We ran PBE0@PBE on the (010) surface of BeZn2S2Se (Imm2) (22.2 Å film) and found that its EA is 2.49 eV. When Al2GaAs3(1 0 0) surface (No. 119) (6.0-Å-thick slab) is calculated with DFT-PBE, the EA is 4.90 eV. We ran DFT-PBE on matlockite-type SrFBr(1 0 0) surface (6.3-Å-thick slab) and found that its EA is 1.69 eV. We ran optB88-vdW on a sheet of In3Se2S (Cm) (1 layer) and found that its EA is 4.74 eV. We ran RPBE on InAlAsBi(11-20) surface (No. 160) (15.6-Å-thick slab) and found that its EA is 3.89 eV. In the lab, SrTiO3 (perovskite, Pm-3m) shows an electron affinity of 4.1 eV. When the (100) surface of tetragonal SrTiO3 (I4/mcm) (11.1 Å film) is calculated with PBE+U, the EA is 3.08 eV. In the lab, the (110) surface of ZnSe (F-43m) shows an electron affinity of 4.12 eV ((110) face, photoemission ionisation energy minus band gap). When zinc-blende ZnSe(1 1 0) surface (15.9-Å-thick slab) is calculated with DFT (LDA), the EA is 4.38 eV. We ran DFT-PBE on HgAs2O6(11-20) surface (No. 162) (7.4-Å-thick slab) and found that its EA is 5.05 eV. When a two-dimensional (2D) nanosheet of aluminium trichloride (No. 12) (2 monolayers) is calculated with r2SCAN+D4, the EA is 2.12 eV. We ran DFT-PBE on the (11-20) surface of CsKPtCl3Br3 (R3m) (7.5 Å film) and found that its EA is 4.70 eV. We ran rev-vdW-DF2 on a sheet of GeSb2Se2Te2 (R3m) (2 layers) (remark: doubtful) and found that its EA is 4.88 eV. When the (010) surface of SnSiO4 (Cmmm) (9.7 Å film) is calculated with DFT-PBE, the EA is 5.62 eV.